{"compound": "hexagonal InGaO3", "space_group": "P63/mmc, No. 194", "method": "SevenNet-0 (machine-learned potential)", "volume [A^3/atom]": 12.0, "expt.": "volume 11.42 Å³/atom (diffraction)"}
{"compound": "Cs4PdNiSb4", "space_group": "C2/m", "system": "(010) surface, 7.6 Å film", "method": "GGA-PBEsol", "remark": "doubtful: the cells may differ in a second way, such as a distortion that only some of them made, so their differences needn't come from the stated change", "E_vac − E_VBM [eV]": 2.44}
{"compound": "willemite-II Si3N4", "system": "Al_Si, 1/12 substitution", "method": "GGA-PBEsol", "total magnetization of the cell [Bohr magnetons]": 1, "highest spin magnetic moment among all atomic sites [Bohr magnetons]": 0.064}
{"compound": "InGaBi2", "space_group": "P3m1, No. 156", "method": "GGA-PBEsol", "enthalpy of formation [eV/atom]": 0.09}
{"compound": "(11-20) AgInTe2 surface", "space_group": "R3m, No. 160", "system": "slab thickness = 9.2 Å", "method": "GGA-PBEsol", "average distance from each atom to its closest neighbor [Å]": 2.735, "geometric slab thickness excluding atomic radii [Å]": 7.935, "minimum nearest-neighbour distance [Å]": 2.685}
{"compound": "SiGe", "space_group": "P3m1", "system": "neutral Si vacancy (next to 3 Ge and 1 Si), 24-atom cell, Ge-rich", "method": "PET-OMat-S (machine-learned potential)", "energy of formation [eV]": 2.62}
{"compound": "(100) LaIrGe3 surface", "space_group": "I4mm, No. 107", "system": "slab thickness = 11.2 Å", "method": "GGA-PBE", "average distance from each atom to its closest neighbor [Å]": 2.599, "geometric slab thickness excluding atomic radii [Å]": 9.213, "minimum nearest-neighbour distance [Å]": 2.392}
{"compound": "Sn2GeSi5", "space_group": "Cmm2, No. 35", "system": "Si_Sn⁰, supercell size: 32 atoms, reference: pure elements", "method": "r2SCAN meta-GGA", "energy of formation [eV]": -0.28}
{"compound": "TaNbC2", "space_group": "P4/mmm, No. 123", "method": "revPBE", "calculated bandgap [eV]": 0.00}
{"compound": "(001) ε-FeSi surface", "system": "slab thickness = 6.6 Å", "method": "r2SCAN meta-GGA", "remark": "doubtful: it includes the strain energy of another functional's geometry", "specific surface energy [J/m2]": 2.71}
{"compound": "(10-10) wurtzite InSb surface", "system": "slab thickness = 16.2 Å", "method": "LAK", "calculated bandgap [eV]": 0.66, "expt.": "bulk InSb (sphalerite, F-43m): band gap 0.17 eV (300 K, direct)"}
{"compound": "Fe7Co5Ni2", "space_group": "Cmmm", "method": "optB88-vdW", "calculated bandgap [eV]": 0.00}
{"compound": "HfWN2", "space_group": "P-6m2, No. 187", "method": "GGA-PBEsol", "stiffness matrix element C13 [GPa]": 169.9, "stiffness matrix element C33 [GPa]": 657.0, "stiffness matrix element C44 [GPa]": 204.7, "Hill-averaged Poisson ratio": 0.234, "longitudinal sound velocity vl (polycrystalline) [km/s]": 6.354, "polycrystalline transverse sound velocity [km/s]": 3.745}
{"compound": "InGaSeTe", "space_group": "Cm, No. 8", "system": "2D slab, number of layers: 2", "method": "optB88-vdW", "me* [m_e]": 0.16}
{"compound": "MoSi2-type Hf2Cu", "space_group": "I4/mmm, No. 139", "system": "H_i⁰, -0.8% biaxial (001) strain, 27-atom supercell, Cu-rich conditions", "method": "r2SCAN meta-GGA", "energy of formation [eV]": -0.46}
{"compound": "cubic antiperovskite Ca3NSb", "system": "S_Sb, 1/7 substitution", "method": "GGA-PBEsol", "lattice parameter a [Å]": 4.791, "average distance from the dopant site to its 12 nearest neighbors [Å]": 3.394, "change in average atomic volume [%]": -1.199}